{"compound": "(010) monoclinic Sm2O3 surface", "method": "DFT-r2SCAN", "remark": "4f levels left out", "ionization energy (IE) calculated with a semilocal XC functional [eV]": 4.79, "electron affinity (semilocal DFT) [eV]": 0.52}
{"compound": "BaRhIn2", "space_group": "Cmcm", "method": "DFT-r2SCAN", "shear elastic modulus [GPa]": 25, "modulus of elasticity in tension [GPa]": 64}
{"compound": "(0001) 1T-SiTe2 surface", "method": "r²SCAN+D4", "γ_surf [J/m^2]": 0.1}
{"compound": "Pd15P2", "space_group": "R-3", "method": "RPBE", "DFT (RPBE) adsorption energy for H* [eV]": -0.405, "ΔE_CO* (RPBE) [eV]": -1.56, "E_ads(H) − E_ads(CO) (RPBE) [eV]": 1.15}
{"compound": "half-Heusler ScAuSn", "space_group": "F-43m", "system": "compare: mixture", "method": "DFT (LDA)", "V_LDA [A^3/atom]": 21.43, "LDA formation energy [eV/atom]": -0.860, "experiment": "volume 22.04 Å³/atom (diffraction)"}
{"compound": "Li8Ag5 γ-brass", "method": "DFT-r2SCAN", "bulk modulus [GPa]": 37}
{"compound": "C8F8", "space_group": "I4_1/a", "method": "r²SCAN+rVV10", "bulk modulus [GPa]": 13}
{"compound": "AlSiCN", "space_group": "Pmc2_1", "method": "r²SCAN+rVV10", "shear elastic modulus [GPa]": 150, "modulus of elasticity in tension [GPa]": 366}
{"compound": "CaTh31", "space_group": "Pm-3m", "method": "DFT-PBEsol", "D_calc [g/cm³]": 12.34, "energy above the convex hull of competing phases [meV/atom]": 32, "DOS(EF) [per eV per atom]": 1.29}
{"compound": "(112) chalcopyrite ZnGeSb2 surface", "method": "DFT-r2SCAN", "remark": "may be polar", "γ_surf [J/m^2]": 0.6}
{"compound": "La2BiO2", "space_group": "I4/mmm", "method": "DFT-r2SCAN", "shear elastic modulus [GPa]": 32, "modulus of elasticity in tension [GPa]": 82}
{"compound": "(0001) Cu3Ir3S8 surface", "space_group": "R-3m", "method": "DFT-r2SCAN", "E_vac − EF [eV]": 5.2}
{"compound": "PrAlO3", "space_group": "R-3c", "method": "DFT-r2SCAN", "D_calc [g/cm³]": 6.69, "energy above the convex hull of competing phases [meV/atom]": -98}
{"compound": "TiV2Ga", "space_group": "Cmcm", "method": "DFT-PBEsol", "ΔHf [eV/atom]": -0.2}
{"compound": "K2AuSb", "space_group": "Cmcm", "method": "G0W0 with spin-orbit coupling", "theoretical energy gap [eV]": 1.8}
{"compound": "Ti2WHg", "space_group": "P4/mmm", "method": "DFT-r2SCAN", "magnetization M [Bohr magnetons per atom]": 0.0}
{"compound": "(11-2) Sc5ZrN4 surface", "space_group": "C2/m", "method": "DFT-r2SCAN", "E_vac − EF [eV]": 2.6}
{"compound": "La3Ag4Al4", "space_group": "Immm", "method": "DFT-r2SCAN", "volume [A^3/atom]": 24}
{"compound": "(120) HfCrCo surface", "space_group": "Amm2", "method": "DFT-r2SCAN", "γ_surf [J/m^2]": 2.4}
{"compound": "RuZn8Ge7As12P4", "space_group": "P1", "method": "DFT-HSE06", "theoretical energy gap [eV]": 1.0}
{"compound": "Sr3Si2As4", "space_group": "C2/c", "method": "derived from a search for surface states (r²SCAN)", "semilocal Eg(surface)/Eg(bulk) [%]": 100}
{"compound": "(100) Cu3HfTe4 surface", "space_group": "P-43m", "method": "DFT-r2SCAN", "γ_surf [J/m^2]": 0.4}
{"compound": "CsCu4Se3", "space_group": "P4/mmm", "method": "DFT-r2SCAN", "D_calc [g/cm³]": 6.13, "energy above the convex hull of competing phases [meV/atom]": 20, "crystal binding energy relative to isolated atoms [eV/atom]": 3.44, "DOS(EF) [per eV per atom]": 0.46}
{"compound": "ZrTa3N6", "space_group": "P2_1/m", "system": "rich: N", "method": "DFT-r2SCAN", "surface energy of the most stable facet and termination in the N-rich limit [J/m^2]": 1.69, "Φ (lowest-energy face, lowest-energy termination, N-rich limit) [eV]": 5.88}
{"compound": "Tb2PtZn", "space_group": "Fm-3m", "system": "(110) surface", "method": "DFT-r2SCAN", "γ_surf [J/m^2]": 1.0}
{"compound": "(114) Mn5Al2Ge surface", "space_group": "I4/mmm", "method": "RPBE", "DFT (RPBE) adsorption energy for H* [eV]": -0.70, "DFT (RPBE) adsorption energy for N* [eV]": -0.66, "RPBE adsorption energy difference E_ads(H) − E_ads(N) [eV]": -0.033}
{"compound": "anti-bixbyite Zn3N2", "system": "H in an interstitial position", "method": "DFT-r2SCAN", "remark": "may include the filling of a band", "single-atom hydrogen binding energy in the host [eV]": -0.63}
{"compound": "La3CuGeSe7", "space_group": "P6_3", "method": "r²SCAN+rVV10", "ΔHf [eV/atom]": -1.6}
{"compound": "(010) Al2Te3 surface", "space_group": "Cc", "method": "DFT-r2SCAN", "remark": "perhaps lowered by a distortion", "γ_surf [J/m^2]": 0.4}
{"compound": "NaBC", "space_group": "P6_3/mmc", "method": "DFT-r2SCAN", "shear elastic modulus [GPa]": 119, "modulus of elasticity in tension [GPa]": 280}
{"compound": "ThCu2Ge2", "space_group": "I4/mmm", "method": "DFT-r2SCAN", "ΔHf [eV/atom]": -0.5}
{"compound": "BaV4O8", "space_group": "C2/m", "method": "r²SCAN+U", "shear elastic modulus [GPa]": 35, "modulus of elasticity in tension [GPa]": 91}